First-principles data

Calculations on CsRbAgAs (space group P21/m) (on the lattice of CsRbAgSb) with HSE06 yield a computed smallest direct gap of 1.172 eV.

Calculations on ZrTi3Pt4In2Sb2 (space group C2) (on the lattice of ZrTi3Ni4In2Sb2) with r²SCAN+rVV10 yield a computed smallest direct gap of 1.144 eV.

Calculations on carbon dioxide (space group P6$_3$22, no. 182) with PBEsol (remark: without LO-TO splitting) yield a highest zone-center phonon of 1346 cm-1. In the lab, CO2 (alpha-CO2 (cubic), Pa-3) shows a highest zone-centre phonon of 2344 cm⁻¹ (film, 65 K, infrared transmission spectroscopy).

Calculations on Bi1 Cs3 O4 (space group Imm2, no. 44) with AM05 (remark: doubtful: it includes the strain energy of another functional's geometry) yield a formation energy of -1.3 eV/atom.

Calculations on Ti5WMn4 (space group P4/mmm) (at 4 GPa) with optB86b-vdW yield a density of states within about 0.2 eV of the Fermi level of 1.126 states/eV per atom.

Calculations on Fe1 Mg1 Pd6 (space group I4mm, no. 107) with PET-OMat-S (machine-learned potential) yield a volume of 15 Å³/atom.

Calculations on Nb1 S3 Se3 Ti1 Zr1 (space group R3, no. 146) with r²SCAN+D3(BJ) yield a volume of 22 Å³/atom.

With PBEsol, we obtain for Na1 O6 Rb1 Ta2 (space group Amm2, no. 38) (remark: doubtful) a hole mass (harmonic mean over directions) of 1.516 m_e.

With PBEsol, we obtain for Ba4 Ga1 Sn8 Tl1 Zn6 (space group I$\bar{4}$2m, no. 121) a density of states within about 0.4 eV of the Fermi level of 0.279 states/eV per atom.

Calculations on Ag2 Ba1 Mn1 S4 (space group I222, no. 23) ([001]–[100] shear strain: +2.25%) with PBEsol yield a density of states within about 0.2 eV of the Fermi level of 0.372 states/eV per atom, a spin polarisation near the Fermi level of 86.35 %, a largest spin moment on one atom of 2.853 μB, an energy relative to the unstrained cell of 0.325 meV/atom and a shear stress of 0.214 GPa.

With r²SCAN+D4, we obtain for Fr9Bi2Sb (space group Immm) (-2.25% biaxial strain in the (010) plane, other dimensions held) a computed smallest direct gap of 0.614 eV.

Calculations on Ta7Mo (space group P4/mmm) (+1% biaxial strain in the (001) plane) with optPBE-vdW (remark: doubtful) yield an energy relative to the unstrained cell of 2.413 meV/atom.

Calculations on Al5 Ti1 Zn2 (space group C2/m, no. 12) (under biaxial strain of +1% in the (010) plane) with HSEsol yield a computed band gap of 0.0 eV.

With SCAN, we obtain for BaSiO3 (space group R-3m) (+1.5% biaxial strain in the (0001) plane) an electron effective mass of 0.41 m_e.

Calculations on Au4 Ba2 Ga1 Ge3 (space group P$\bar{4}$m2, no. 115) with MS-B86bl (remark: doubtful: it includes the strain energy of another functional's geometry) yield a formation energy of -0.6 eV/atom.

With HSE06, we obtain for Cs1 Te5 Ti1 U1 (space group Pmma, no. 51) (under biaxial strain of +2.4% in the (001) plane) a density of states within about 0.4 eV of the Fermi level of 0.268 states/eV per atom, a spin polarisation near the Fermi level of 33.56 % and a largest spin moment on one atom of 2.107 μB.

Calculations on C$_{26}$H$_{12}$F$_6$N$_2$S$_4$ (space group P$\bar{1}$, no. 2) with rVV10 yield a computed band gap of 1.4 eV.

Calculations on Br6 Mg1 V1 (space group R$\bar{3}$, no. 148) ((0001) plane strained biaxially by +3%, remaining dimensions unchanged) with MACE-MPA-0 (machine-learned potential) yield an energy relative to the unstrained cell of 5.600 meV/atom and a mean in-plane stress, positive in tension of 0.964 GPa.

Calculations on Cd3 Hg4 S1 Se6 (space group Cm, no. 8) with PET-MAD-S 1.6 (machine-learned potential) yield a shear modulus (Hill average) of 13.71 GPa, a Young's modulus (Hill average) of 37.56 GPa, a Poisson's ratio (Hill average) of 0.370, a longitudinal speed of sound in a polycrystal of 3.133 km/s, a transverse speed of sound in a polycrystal of 1.423 km/s and an elastic Debye temperature of 155.8 K.

Calculations on Au2 La1 Zn2 (space group I4/mmm, no. 139) with GAM yield a density of states within about 0.2 eV of the Fermi level of 0.713 states/eV per atom.

Calculations on Cd1 Pb1 Rb2 Te4 (space group P4/nbm, no. 125) with PBEsol+D3(BJ) yield a computed band gap of 0.0 eV.

With HSE06, we obtain for Cd4 S3 Te3 Zn2 (space group Cm, no. 8) (under biaxial strain of -1% in the (001) plane) a lattice constant a of 22.55 Å, a lattice constant b of 4.212 Å, a lattice constant c of 6.979 Å, a density of 5.308 g/cm³, a mean distance to the nearest neighbour of 2.539 Å and a shortest distance from S to its first shell of neighbours of 2.444 Å.

Calculations on LaAlP2O6 (space group R-3m) (at 5 GPa) with HSE06 yield a lattice constant a of 5.031 Å, a lattice constant c of 15.20 Å, a density of 4.842 g/cm³, a mean distance to the nearest neighbour of 1.737 Å, a shortest distance from Al to its first shell of neighbours of 1.890 Å and a longest distance from Al to its first shell of neighbours of 1.890 Å.

With r²SCAN+D3(BJ), we obtain for C$_{16}$H$_8$N$_2$ (space group P$\bar{1}$, no. 2) (pressure: 1 GPa) (remark: doubtful: the cell isn't fully relaxed) a volume of 9 Å³/atom. As measured, C16H8N2 (P-1) at ambient pressure has a volume of 10.38 Å³/atom (103 K, diffraction).

Calculations on Fe1 Lu1 O6 Sr2 (space group Fm$\bar{3}$m, no. 225) ((001) plane strained biaxially by +2%, remaining dimensions unchanged) with PBEsol (remark: not the ground state) yield a magnetic moment of 0.3 μB/atom.

With HSE06, we obtain for Al1 Fe1 H6 Na1 (space group P312, no. 149) ((0001) plane strained biaxially by +1.5%, remaining dimensions unchanged) a computed smallest direct gap of 3.484 eV, an energy relative to the unstrained cell of 2.112 meV/atom and a mean in-plane stress, positive in tension of 2.637 GPa.

Calculations on Cd2 Mg1 S4 Zn1 (space group P$\bar{4}$2m, no. 111) (using the MgCd$_2$ZnSe$_4$ cell parameters) with HSEsol yield a computed band gap of 2.3 eV.

With PBEsol, we obtain for nickel digermanide (space group I4/mmm, no. 139) a computed band gap of 0.0 eV.

With HSE06, we obtain for Pb3 S1 Te4 Zn2 (space group R3m, no. 160) (pressure: 1.5 GPa) a computed band gap of 0.3 eV.

Calculations on AuCl3 (space group P21/c) (+4.5% shear strain between [001] and [010]) with GW (G0W0 from r²SCAN) yield an onset of strong absorption (10 per μm) of 3.499 eV, a reflectance at 589 nm of 13.94 %, a refractive index at 589 nm of 2.192, an extinction coefficient at 589 nm of 0.000, a refractive index at 193 nm of 1.560 and an extinction coefficient at 193 nm of 1.284.

Calculations on Ag2 Ge1 Mg1 Se4 (space group P1, no. 1) with HSE06 yield an energy relative to the I-4 order of 21.57 meV/atom.

With LAK, we obtain for C$_5$H$_5$NTe$_3$ (space group P$\bar{1}$, no. 2) (remark: doubtful: it includes the strain energy of another functional's geometry) a formation energy of 0.3 eV/atom.